Computed values

When SnSb2Te3 (P3m1) is calculated with r2SCAN meta-GGA, the density is 6.23 g/cm³, the energy above competing phases is 7 meV/atom, the cohesive energy is 2.68 eV/atom and the states at Fermi level is 0.02 per eV per atom. When Sn₄SbTe₃ (R3̄m) is calculated with r2SCAN, for the best-conducting or the mean polarisation (remark: above a zero of ε1 at 0.71 eV that is too damped to count), the energy of the lowest plasmon for the best-conducting or the mean polarisation is 14.73 eV. We ran r2SCAN meta-GGA on ThTc2Si2 (I4/mmm) and found that its bulk modulus is 158 GPa. We ran r2SCAN with the gap of HSE06, with independent particles on mullite-type BiMn₂O₅ and found that its film's extinction coefficient k at 248 nm is 1.10 and its film's refractive index n at 248 nm is 2.89. When CaBi₂Se₄ (R3̄m) (temperature: 900, bands: hse06, carriers: electrons, doping: 19) is calculated with strained cells' stresses (r2SCAN+rVV10), the longitudinal modulus, as AMSET was given it is 66 GPa. When Sr2GdMoO6 (P21/c) is calculated with r2SCAN+U, the mean linear thermal expansion at 300 K in the full quasi-harmonic approximation by r2SCAN+U is 7.4 10⁻⁶/K and the share of the positive part of the expansion at 300 K that modes with a negative Grüneisen parameter cancel, by r2SCAN+U is 1 %. Experiment gives CdO (Fm-3m) a smallest direct gap of 2.22 eV (polycrystal, optical, degenerate n-type, annealed at 800 C, Burstein shifted, photocurrent spectroscopy) and an optical gap of 2.5 eV. Experiment gives CdO (cubic, Fm-3m) a density of 8150 kg/m³, or 8.15 g/cm³ (298 K). When CdO (P6₃/mmc) is calculated with HSE06 hybrid DFT, the calculated least direct gap is 1.37 eV, the calculated band gap with spin-orbit coupling is 1.10 eV, the density is 6.95 g/cm³ and the energy above competing phases is 8 meV/atom. When Y₂CrSbO₇(001) (Imma) is calculated with r2SCAN meta-GGA, the surface energy is 1.7 J/m2. When NaCdBi (Pnma) is calculated with r2SCAN+rVV10, the shear modulus is 13 GPa and the Young's modulus is 34 GPa. In experiments on LuVO4 (zircon type, I41/amd), the thermal conductivity is 9.77 W/(m K) (along c). When scheelite-type LuVO₄ (I4₁/a) (temperature: 300, grain: 20) is calculated with r2SCAN meta-GGA, the lattice thermal conductivity along c at 300 K by the Boltzmann equation in r2SCAN is 5.42 W/(m K). In the lab, IrGe (Pnma) shows a volume of 15.37 Å³/atom (diffraction). We ran r2SCAN+rVV10 on IrGe (Pnma) and found that its volume is 15 Å³/atom. When Ba₄Zr₃TiO₁₂ (P4/mmm) is calculated with r2SCAN meta-GGA, the calculated Kane energy of the transition across the least direct gap is 0.64 eV. We ran r2SCAN+U on Y₃MoO₆ (R3̄) (remark: without scattering by spins) and found that its lattice thermal conductivity along a at 300 K by the Boltzmann equation in r2SCAN+U is 16.37 W/(m K), its lattice thermal conductivity along b at 300 K by the Boltzmann equation in r2SCAN+U is 16.37 W/(m K), its lattice thermal conductivity along c at 300 K by the Boltzmann equation in r2SCAN+U is 13.85 W/(m K), its lattice thermal conductivity in its best direction at 300 K by the Boltzmann equation in r2SCAN+U is 16.37 W/(m K) and its mean lattice thermal conductivity with one isotope of each element at 300 K by the Boltzmann equation in r2SCAN+U is 15.63 W/(m K). We ran ensemble Monte Carlo (on r2SCAN's valleys corrected by HSE06) on α-GeSe (Pnma) and found that its fall of the electrons' velocity between the field of its maximum and twice that field is 3 %, its maximum drift velocity of electrons is 0.63 10⁷ cm/s, its field at which electrons reach 90% of their maximum velocity is 26 kV/cm, its electron mobility along the field by Monte Carlo is 360 cm²/(V s), its mean energy of electrons at 20 kV/cm is 0.072 eV and its mean velocity of electrons over their first 50 nm at 20 kV/cm is 0.48 10⁷ cm/s. When Tl₂CeCu₂S₄ (C2/m) is calculated with HSE06, with r2SCAN's spin-orbit correction, the calculated band gap in the photodiode is 1.36 eV. We ran r2SCAN meta-GGA on the (100) surface of Ba2Sc2O5 (Pbam) and found that its surface energy is 0.9 J/m2. We ran r2SCAN+rVV10 on Ba4O3 (R-3m) and found that its volume is 26 Å³/atom. When Mo₂Si₄O₇(PO₄)₄ (P1̄) is calculated with Boltzmann equation in r2SCAN+U, the share of the lattice thermal conductivity that is tunnelling between modes at 300 K by the Boltzmann equation in r2SCAN+U is 40.12 % and the mean width of the phonons, as a share of their frequency, at 300 K by the Boltzmann equation in r2SCAN+U is 4.79 %. When Ba₃TaSb₃O(001) (Pnma) is calculated with r2SCAN+rVV10, the surface energy is 0.4 J/m2. We ran HSE06 hybrid DFT on Cd₂GeSiP₄ (I4̄) and found that its lattice thermal conductivity in its best direction at 300 K by the Boltzmann equation in HSE06 is 14.51 W/(m K). When AgCuHgSiS4 (I-4) (temperature: 300) is calculated with Boltzmann equation in the hybrid HSE06, the mean lattice thermal conductivity at 300 K by the Boltzmann equation in HSE06 is 1.12 W/(m K), the lattice thermal conductivity in its worst direction at 300 K by the Boltzmann equation in HSE06 is 0.81 W/(m K), the ratio of the best direction's lattice thermal conductivity to the worst's at 300 K by the Boltzmann equation in HSE06 is 1.56, the mean width of the phonons, as a share of their frequency, at 300 K by the Boltzmann equation in HSE06 is 5.15 % and the share of the lattice thermal conductivity that is tunnelling between modes at 300 K by the Boltzmann equation in HSE06 is 11.85 %. When phenakite-type Li₂SeO₄ is calculated with DD-r2SCANH with spin-orbit coupling, the calculated band gap is 9.0 eV. When AlMoO₃ (P2₁/c) is calculated with r2SCAN+U, the largest atomic moment is 1.66 μB, the magnetisation is 0.00 T and the lead of parallel spins over the best other order is -215 meV per magnetic atom. When Sb₂TeSe₂ (R3m) is calculated with HSE06 hybrid DFT, the calculated least direct gap is 0.65 eV.